Simulation summary

According to GGA-PBE, B₃Ni₇Zn₅ (space group Pmma) has an a of 10.96 angstrom, a b-axis lattice constant of 2.721 angstrom and a cell length c of 10.74 angstrom.
At the BLYP level, Mo₃N₆Ti₂Zr (space group P3m1) shows a calculated E_g of 0.00 eV.
According to GGA-PBEsol, Au₂CaS₄Zr (space group Pc) has an E_f of -1.03 eV atom⁻¹.
At the HSE06@PBE level, Ga₃LuO₆ (space group Cm) shows a calculated E_g of 4.07 eV.
According to HSE03, alpha-iron(II) sulphate (uniaxial [100] strain of +2.4%) has a magnetic moment per atom of 0.67 μB per atom.
According to LDA, CaO₉Pb₃Sr₂ (space group Cmmm) has a density of 7.396 g/cm^3, a mean nearest-neighbour (NN) spacing of 2.200 angstrom, an a of 5.926 angstrom, a b-axis lattice constant of 17.88 angstrom, a cell length c of 4.157 angstrom and a ⟨d⟩ from the Pb site to its 6 NNs of 2.106 angstrom.
According to GGA-PBE, ordered Ge₂.₅Si₀.₅N₄ (space group F4̄3m) ((001) in-plane biaxial strain of -2%) has a mean atomic volume of 9.7 Å³ per atom.
At the r²SCAN level, In6WO12 (space group R-3) (+2% uniaxial strain along [11-20], other dimensions held) shows a mean nearest-neighbour (NN) spacing of 2.037 angstrom, a min. In–1NN distance of 2.088 angstrom and a maximum distance from In to its first-shell neighbors of 2.333 angstrom.
At the rev-vdW-DF2 level, HfSSe (space group P2/m) ((100) in-plane biaxial strain of +1.5%) shows a strain energy E_s of 4.997 meV atom⁻¹ and an average in-plane normal stress (+ tensile, − compressive) of 2.206 GPa.
At the LDA level, Cu₂Sc (space group I4/mmm) (remark: without LO-TO splitting) shows a maximum zone-center phonon frequency (no LO-TO splitting) of 273 cm⁻¹.
According to GGA-PBEsol, ScInN2 (space group P3m1) (+0.75% biaxial strain in the (0001) plane) has a static dielectric constant of 13.4.
According to GLLB-SC, AlB₅GaInN₈ (space group Pm) (biaxially strained by -2.25% in the (001) plane, cell otherwise fixed) has a harmonic average of the effective mass of holes over crystal directions of 1.270 m₀.
According to LDA, BSb (space group P-6m2) has an elastic stiffness constant C44 of 5.76 GPa.
At the PBE+U level, Ba₃Eu₂Hg₅Sn (space group P6̄m2) shows an a of 6.154 angstrom and a cell length c of 11.64 angstrom.
According to SevenNet-l3i5 (machine-learned potential), HgMgNaNd (space group F4̄3m) (uniaxial [001] strain of +1%) (remark: not the ground state) has a mean atomic volume of 27.1 Å³ per atom.
According to MACE-MPA-0+D3(BJ) (machine-learned potential), MgO₆Si₂Zn (space group R3) has an elastic stiffness constant C44 of 66.65 GPa, a polycrystalline Poisson's ratio ν (Hill average) of 0.284, a longitudinal sound speed in the polycrystalline material of 8.580 km s⁻¹, a polycrystalline transverse sound velocity of 4.713 km s⁻¹ and a Debye temperature from elastic constants of 752.9 K.
At the PBEsol+SOC level, Li3NbTe3S (space group R3m) shows a harmonic average of the effective mass of holes over crystal directions of 0.919 m₀.
At the GGA-PBE level, AlCo (space group Pm3̄m) (in the unit cell of TiCo) shows a calculated E_g of 0.00 eV. Experimentally, unstrained AlCo (Pm-3m) has a band gap of 0 eV (metallic, no gap).
According to LDA, MoNi₂Sn (space group Fm3̄m) ((001) in-plane biaxial strain of +1.5%) has a magnetic moment per atom of 0.11 μB per atom.
According to LDA, Ga₂Na₂SSe₃ (space group P3m1) (remark: doubtful: it includes the strain energy of another functional's geometry) has an E_f of -0.12 eV atom⁻¹.
At the PET-OMat-S (machine-learned potential) level, Ni4GeSi (space group Pmc21) (-0.8% biaxial strain in the (100) plane) shows a strain energy E_s of 1.045 meV atom⁻¹ and an average in-plane normal stress (+ tensile, − compressive) of -1.909 GPa.
According to revPBE, GeMoSi₇W₃ (space group Imm2) has a N(E) within ~0.4 eV of E_F of 0.137 states/eV per atom.
According to r²SCAN, Sc3AlN4 (space group Cmmm) (+2% uniaxial strain along [001], other dimensions held) (remark: without LO-TO splitting) has a maximum zone-center phonon frequency (no LO-TO splitting) of 694 cm⁻¹.
At the PBE+D3(BJ) level, 1T-platinum(IV) selenide shows a mean atomic volume of 19.8 Å³ per atom. Measurements on PtSe2 (P-3m1) find a volume of 20.18 Å³/atom (diffraction).